Computed values

GGA-PBE predicts that antiperovskite Ca3PbO (Pm-3m) (remark: doubtful) has a G_VRH of 39.69 GPa, a Young's modulus (Voigt–Reuss–Hill average) of 94.11 GPa, a second-order elastic constant C11 of 89.65 GPa, a second-order elastic constant C12 of 30.02 GPa, a second-order elastic constant C44 of 48.06 GPa and a Poisson's ratio (Voigt–Reuss–Hill average) of 0.186.
Stillinger-Weber (force field) gives the zinc mercury sulfide Zn2HgS3 (P3m1) a G_VRH of 27.03 GPa, a Young's modulus (Voigt–Reuss–Hill average) of 73.33 GPa, a second-order elastic constant C11 of 127.5 GPa, a second-order elastic constant C12 of 65.49 GPa, a second-order elastic constant C13 of 63.39 GPa and a second-order elastic constant C33 of 126.1 GPa.
rigid-ion Morse (force field) predicts that the strontium zirconium titanium oxide Sr2ZrTiO6 (P4/mmm) has a G_VRH of 97.39 GPa, a Young's modulus (Voigt–Reuss–Hill average) of 246.2 GPa, a second-order elastic constant C11 of 309.0 GPa, a second-order elastic constant C12 of 117.4 GPa, a second-order elastic constant C13 of 94.98 GPa and a second-order elastic constant C33 of 333.8 GPa.
SevenNet-l3i5 (machine-learned potential) predicts that MgLa2SiO6 (P4/mmm) has a G_VRH of 100.0 GPa, a Young's modulus (Voigt–Reuss–Hill average) of 252.7 GPa, a second-order elastic constant C11 of 291.5 GPa, a second-order elastic constant C12 of 121.6 GPa, a second-order elastic constant C13 of 116.0 GPa and a second-order elastic constant C33 of 311.2 GPa.
GGA-PBE predicts that 21R-SiC has a G_VRH of 185.7 GPa, a Young's modulus (Voigt–Reuss–Hill average) of 431.7 GPa, a second-order elastic constant C11 of 483.1 GPa, a second-order elastic constant C12 of 105.2 GPa and a second-order elastic constant C13 of 52.14 GPa. Experimentally, SiC (6H, P63mc) has a Young's modulus of 470 GPa (single crystal, 298 K, indentation on basal plane; platelets with minor 4H, indentation elastic recovery). Experimentally, SiC (phase not stated) has a shear modulus of 174 GPa (ceramic, reaction bonded, density 3210 kg/m3).
MACE-MPA-0 (machine-learned potential) gives Pd4InGa intermetallic (P-6m2) a G_VRH of 23.47 GPa, a Young's modulus (Voigt–Reuss–Hill average) of 66.50 GPa, a second-order elastic constant C11 of 187.9 GPa, a second-order elastic constant C12 of 159.3 GPa, a second-order elastic constant C13 of 74.73 GPa and a second-order elastic constant C33 of 212.7 GPa.
EAM (force field) gives Co2AgAl2 intermetallic (R-3m) (remark: doubtful: it relaxed to a cell whose proportions differ from the given one's by over 8%) a G_VRH of 40.70 GPa, a Young's modulus (Voigt–Reuss–Hill average) of 109.3 GPa, a second-order elastic constant C11 of 195.0 GPa, a second-order elastic constant C12 of 95.73 GPa, a second-order elastic constant C13 of 77.75 GPa and a second-order elastic constant C33 of 157.1 GPa.
MACE-MPA-0 (machine-learned potential) predicts that MnCo3PbGa3 intermetallic (R3) (remark: doubtful: it relaxed to a cell whose proportions differ from the given one's by over 8%) has a G_VRH of 35.03 GPa, a Young's modulus (Voigt–Reuss–Hill average) of 94.64 GPa, a second-order elastic constant C11 of 142.6 GPa, a second-order elastic constant C12 of 81.56 GPa, a second-order elastic constant C13 of 87.21 GPa and a second-order elastic constant C33 of 157.8 GPa.
GFN1-xTB (tight binding) predicts that SnSi3CGe3 (Pmm2) has a G_VRH of 36.19 GPa and a Young's modulus (Voigt–Reuss–Hill average) of 95.47 GPa.
GGA-PBEsol gives Al3NP2 (P3m1) a G_VRH of 45.53 GPa, a Young's modulus (Voigt–Reuss–Hill average) of 118.9 GPa, a second-order elastic constant C11 of 158.6 GPa, a second-order elastic constant C12 of 70.90 GPa, a second-order elastic constant C13 of 60.66 GPa and a second-order elastic constant C33 of 225.6 GPa.
PET-OMat-S (machine-learned potential) gives Mn2PtPd intermetallic (Pmmm) (remark: doubtful: it relaxed to a cell whose proportions differ from the given one's by over 8%) a G_VRH of 50.68 GPa and a Young's modulus (Voigt–Reuss–Hill average) of 133.4 GPa.
r²SCAN gives cubic ZnSe a G_VRH of 30.78 GPa, a Young's modulus (Voigt–Reuss–Hill average) of 79.87 GPa, a second-order elastic constant C11 of 91.06 GPa, a second-order elastic constant C12 of 52.96 GPa and a second-order elastic constant C44 of 42.46 GPa. Experimentally, it has a shear modulus of 29.1 GPa, a Young's modulus of 70.97 GPa, a C11 of 85 GPa (cubic, single crystal, 298 K), a C12 of 49.8 GPa (cubic) and a C44 of 39.4 GPa (zincblende, Brillouin scattering).
MACE-MPA-0 (machine-learned potential) gives the sodium lithium nickel oxide NaLiNi4O6 (P-3m1) a G_VRH of 61.12 GPa, a Young's modulus (Voigt–Reuss–Hill average) of 159.4 GPa, a second-order elastic constant C11 of 243.7 GPa, a second-order elastic constant C12 of 120.0 GPa, a second-order elastic constant C13 of 74.34 GPa and a second-order elastic constant C33 of 208.1 GPa.
Stillinger-Weber (force field) predicts that CdZnSe2 (I-42d) has a G_VRH of 30.10 GPa, a Young's modulus (Voigt–Reuss–Hill average) of 77.37 GPa, a second-order elastic constant C11 of 91.51 GPa, a second-order elastic constant C12 of 39.97 GPa, a second-order elastic constant C13 of 45.46 GPa and a second-order elastic constant C33 of 96.41 GPa.
PBE+D3 gives Bi2O2BrI (P4mm) a G_VRH of 22.98 GPa, a Young's modulus (Voigt–Reuss–Hill average) of 57.73 GPa, a second-order elastic constant C11 of 106.3 GPa, a second-order elastic constant C12 of 47.49 GPa and a second-order elastic constant C13 of 21.99 GPa.
SevenNet-0 (machine-learned potential) gives IrCo3GeSi3 (R3) a G_VRH of 60.46 GPa, a Young's modulus (Voigt–Reuss–Hill average) of 163.4 GPa, a second-order elastic constant C11 of 258.5 GPa, a second-order elastic constant C12 of 142.1 GPa, a second-order elastic constant C13 of 140.7 GPa and a second-order elastic constant C33 of 284.8 GPa.
SevenNet-0 (machine-learned potential) predicts that cubic SrMoO3 has a G_VRH of 23.45 GPa, a Young's modulus (Voigt–Reuss–Hill average) of 66.96 GPa, a second-order elastic constant C11 of 171.0 GPa, a second-order elastic constant C12 of 146.1 GPa, a second-order elastic constant C44 of 35.76 GPa and a Poisson's ratio (Voigt–Reuss–Hill average) of 0.428. Experiment gives it a shear modulus of 70 GPa (cubic perovskite).
PET-OMAD-S (machine-learned potential) gives In3BP2As2 (Pmm2) a G_VRH of 33.41 GPa, a Young's modulus (Voigt–Reuss–Hill average) of 86.27 GPa, a Poisson's ratio (Voigt–Reuss–Hill average) of 0.291, a Vickers hardness predicted by an empirical model of 5.044 GPa, a polycrystalline longitudinal sound velocity of 4.654 km s⁻¹ and an aggregate shear-wave velocity V_S of 2.526 km s⁻¹.
MACE-MPA-0 (machine-learned potential) predicts that MnFe2Ni5 intermetallic (C222) has a G_VRH of 89.28 GPa, a Young's modulus (Voigt–Reuss–Hill average) of 228.0 GPa, a Poisson's ratio (Voigt–Reuss–Hill average) of 0.277, a polycrystalline longitudinal sound velocity of 5.892 km s⁻¹, an aggregate shear-wave velocity V_S of 3.274 km s⁻¹ and a Debye temperature from elastic constants of 481.4 K.
SevenNet-l3i5 (machine-learned potential) predicts that Mg4SSeTe2 (P4/mmm) has a G_VRH of 27.52 GPa, a Young's modulus (Voigt–Reuss–Hill average) of 69.91 GPa, a second-order elastic constant C11 of 99.57 GPa, a second-order elastic constant C12 of 36.22 GPa, a second-order elastic constant C13 of 33.17 GPa and a second-order elastic constant C33 of 63.72 GPa.
LDA predicts that the cesium indium aluminum chloride Cs2InAlCl6 (Fm-3m) has a G_VRH of 11.29 GPa, a Young's modulus (Voigt–Reuss–Hill average) of 30.02 GPa, a second-order elastic constant C11 of 60.84 GPa, a second-order elastic constant C12 of 13.68 GPa and a second-order elastic constant C44 of 6.55 GPa.
MACE-MPA-0 (machine-learned potential) predicts that the tungsten rhenium sulfide WReS6 (P4/m) has a G_VRH of 24.31 GPa, a Young's modulus (Voigt–Reuss–Hill average) of 66.69 GPa, a second-order elastic constant C11 of 152.5 GPa, a second-order elastic constant C12 of 60.05 GPa, a second-order elastic constant C13 of 33.84 GPa and a second-order elastic constant C33 of 221.0 GPa.
SCAN gives the zinc oxide ZnO (F-43m) a G_VRH of 54.73 GPa, a Young's modulus (Voigt–Reuss–Hill average) of 147.3 GPa, a second-order elastic constant C11 of 206.3 GPa, a second-order elastic constant C12 of 135.6 GPa and a second-order elastic constant C44 of 73.36 GPa. In the lab, ZnO (wurtzite, P63mc) shows a shear modulus of 46.3 GPa (single crystal, 298 K, Hill average from single-crystal constants, ultrasonic pulse) and a Young's modulus of 124 GPa (Voigt average from measured single-crystal stiffnesses).
PET-OMAD-S (machine-learned potential) predicts that CsSr2AsI2 (P-6m2) has a G_VRH of 11.42 GPa, a Young's modulus (Voigt–Reuss–Hill average) of 28.99 GPa, a second-order elastic constant C11 of 32.57 GPa, a second-order elastic constant C12 of 17.17 GPa, a second-order elastic constant C13 of 12.17 GPa and a second-order elastic constant C33 of 40.79 GPa.